Simulation summary

Calculations on Au4In7Cu in P-43m with DFT-HSE06 yield a volume per atom of 22.8 Å³/atom. Calculations on Cd2Hg3Te8Zn3 in P3m1 with DFT-PBEsol yield a lowest optical-branch frequency at the BZ center (negative for an imaginary mode) of 14.34 1/cm, a mean κ_lat (T = 300 K) of 1.493 W m-1 K-1, an in-plane (⊥ c) lattice thermal conductivity at room temperature of 1.670 W m-1 K-1 and an average lattice thermal conductivity of the isotopically pure crystal at room temperature of 1.508 W m-1 K-1. Calculations on gold(I) nitride (Au3N) in Pm-3m with rev-vdW-DF2 (remark: doubtful: the gap is so narrow that the bands may be crossed or inverted) yield a calculated energy band gap of 0.11 eV. Calculations on monoclinic hafnia (+2% uniaxial strain parallel to [001]) with HSE12 yield a calculated lowest direct band-gap energy E_dir of 6.269 eV. In experiments on unstrained HfO2 (monoclinic, P21/c), the smallest direct gap is 5.61 eV (powder, 300 K, diffuse reflectance). With DFT-PBEsol, we obtain for CeHTe in P63/mmc a density of states within about 0.2 eV of the Fermi energy of 2.352 states/eV per atom, a spin polarisation of the electronic states near the Fermi level of 96.03 %, a G_VRH of 49.93 GPa, an E_VRH of 119.8 GPa, a second-order elastic constant C11 of 127.7 GPa and a second-order elastic constant C12 of 33.51 GPa. Calculations on cadmoselite (cadmium selenide) (-0.5% equibiaxial strain in (10-10)) with DFT-PBEsol yield a strain energy of 0.402 meV per atom and a mean in-plane normal stress in the tension-positive convention of -0.342 GPa. Calculations on indium vanadate (InVO4) in Cmcm with SCAN+rVV10 yield a volume per atom of 13.4 Å³/atom. Measurements on it find a volume of 13.53 Å³/atom (diffraction). With DFT-PBEsol, we obtain for CoCsS2 in Immm (under uniaxial strain of -3.6% in the [001] direction, other dimensions fixed) a lowest optical-branch frequency at the BZ center (negative for an imaginary mode) of 30.83 1/cm. Calculations on AcZn2VN4 in I-42m with MACE-MPA-0+D3(BJ) (machine-learned potential) yield a lowest optical-branch frequency at the BZ center (negative for an imaginary mode) of 115.8 1/cm. With DFT-PBEsol, we obtain for CuAg2Al3O6 in C2/m a K0 of 174 GPa. With PET-OMAD-S (machine-learned potential), we obtain for Ta4Au in I4/m a lowest optical-branch frequency at the BZ center (negative for an imaginary mode) of 95.37 1/cm. With PET-OMAD-S (machine-learned potential), we obtain for Al3As8Ga5 in R3m a formation enthalpy of -0.35 eV atom⁻¹.